With SCAN, we obtain for Na2Te (Fm-3m, no. 225) (+1.6% uniaxial deformation along [110], cell otherwise fixed) an elastic strain energy of 1.420 meV atom⁻¹ and an applied uniaxial stress (σ > 0 for tension) of 0.787 GPa. Calculations on BN (F-43m, no. 216) with rev-vdW-DF2 yield a Poisson's ratio from the Hill-averaged bulk and shear moduli of 0.119, an empirical Vickers hardness estimate of 57.90 GPa, a longitudinal sound velocity v_l (polycrystalline) of 15.97 km s⁻¹, a v_t (polycrystal) of 10.51 km s⁻¹ and a Debye temperature derived from elastic moduli of 1892 K. As measured, it has a Poisson's ratio of 0.121 (cubic, 298 K, isotropic aggregate average from single-crystal elastic constants), a Knoop hardness of 47 GPa (cubic, HK0.1 load), a longitudinal speed of sound of 16365 m/s (cubic, polycrystal, sintered single-phase compact), a transverse speed of sound of 10780 m/s (zinc blende, average calculated from measured elastic moduli) and a Debye temperature of 1700 K (zincblende, derived from infrared spectrum, infrared spectroscopy). With PET-OMAD-S (machine-learned potential), we obtain for HgCd2Ca3 (P-3m1, no. 164) a bulk elastic modulus of 37 GPa. Calculations on fluorite-type Al2Pt (Fm-3m, no. 225) with GGA-PBEsol (remark: without LO-TO splitting) yield a highest phonon wavenumber at q = 0 (without LO–TO splitting) of 299 cm-1. With PET-OMAD-S (machine-learned potential), we obtain for Cd2STe (P-4m2) a bulk elastic modulus of 48 GPa. With GGA-PBEsol, we obtain for Al3NP2 (P3m1, no. 156) (+1.6% biaxial strain parallel to (11-20)) an elastic strain energy of 5.168 meV atom⁻¹ and an average of the two in-plane principal stresses (tension taken as positive) of 3.103 GPa. Calculations on BiAgS2 (R-3m, no. 166) with GGA-PBEsol yield a harmonic mean of the directional hole effective masses of 0.253 mₑ, a modulus of rigidity (Hill average) of 20.77 GPa, an aggregate Young's modulus Y (VRH) of 57.13 GPa, an elastic constant C11 of 117.2 GPa and an elastic constant C12 of 63.97 GPa. Calculations on cubic Laves phase NaAu2 with PET-OMAD-S (machine-learned potential) yield a modulus of rigidity (Hill average) of 29.65 GPa, an aggregate Young's modulus Y (VRH) of 79.48 GPa, an elastic constant C11 of 110.4 GPa, an elastic constant C12 of 69.22 GPa, an elastic constant C44 of 37.88 GPa and a Poisson's ratio from the Hill-averaged bulk and shear moduli of 0.340. With GGA-PBE, we obtain for GaIn2P3 (I-4m2, no. 119) (using the In2AlP3 cell parameters) an effective mass of electrons of 0.06 mₑ. With PET-OMAD-S (machine-learned potential), we obtain for InSb-I an average volume per atom of 34.6 Å³/atom. In experiments on it, the volume is 33.98 Å³/atom (diffraction). With PET-MAD-S 1.6 (machine-learned potential), we obtain for Mo3Nb (P4/mmm, no. 123) a modulus of rigidity (Hill average) of 77.50 GPa, an aggregate Young's modulus Y (VRH) of 200.5 GPa, an elastic constant C11 of 259.7 GPa, an elastic constant C12 of 131.7 GPa, an elastic constant C13 of 96.21 GPa and an elastic constant C33 of 290.1 GPa. Calculations on B2 AlCo (pressure: 6 GPa) with PET-OMAD-S (machine-learned potential) yield an average volume per atom of 10.9 Å³/atom.